InGaAsSb (space group Pmm2), neutral Sb_In defect, 32-atom cell, from the pure elements / DFT (LDA) (remark: doubtful: it includes the strain energy of another functional's geometry) / E_f 1.36 eV
Ga6As5Bi (space group Cm), Ge substituting for Ga (site 2 of 6), 1 in 18 / DFT-PBE / lattice parameter a 13.79 angstrom / unit cell dimension b 4.182 angstrom / c 11.79 angstrom / average distance from the dopant site to its 4 nearest neighbors 2.524 angstrom / volume change per atom 0.713 %
β-ruthenium tetraphosphide(010) surface, 13.2 Å film / PET-MAD-S 1.6 (machine-learned potential) / surface formation energy 1.59 J/m²
TiHfCN (space group R3m) / AM05 (remark: doubtful) / mean density of states in a window of roughly ±0.4 eV centred on EF 0.230 states/eV per atom
L12 ScPt₃(111) surface, 4.6 Å film / LDA+SOC / calculated band-gap energy 0.00 eV
magnesium iodide (MgI₂), Br_I defect in a sheet, 1 in 24 / DFT-PBE / electron affinity 2.83 eV
NiZnAl4 (space group I422), (100) surface, 12.1 Å film / DFT-r2SCAN / work function φ 4.32 eV
MgCdZn2O4 (space group P3m1), neutral O vacancy (site 3 of 8), 48-atom cell / DFT-PBE / total magnetization of the cell 0.000 μ_B / max. atomic spin moment ms 0.000 μ_B
α-germanium selenide, two-dimensional (2D) nanosheet, 1 layer / DFT-HSE06 / electron affinity 3.20 eV [measured: GeSe (Pnma): electron affinity = 4.27 eV (ionisation energy less the band gap)]
defect chalcopyrite zinc thiogallate, Co_Ga defect (site 2 of 2), 1 in 10 / PET-OMat-S+D3(BJ) (machine-learned potential) / substitutional energy 2.09 eV
Hf₃Ge₃N₈ (space group Imm2) / RPBE (remark: doubtful: it includes the strain energy of another functional's geometry) / ΔEf -0.64 eV per atom
InGaS₂ (space group R3m), two-dimensional (2D) nanosheet, 3 layers / PBEsol+D3 / calculated band-gap energy 1.18 eV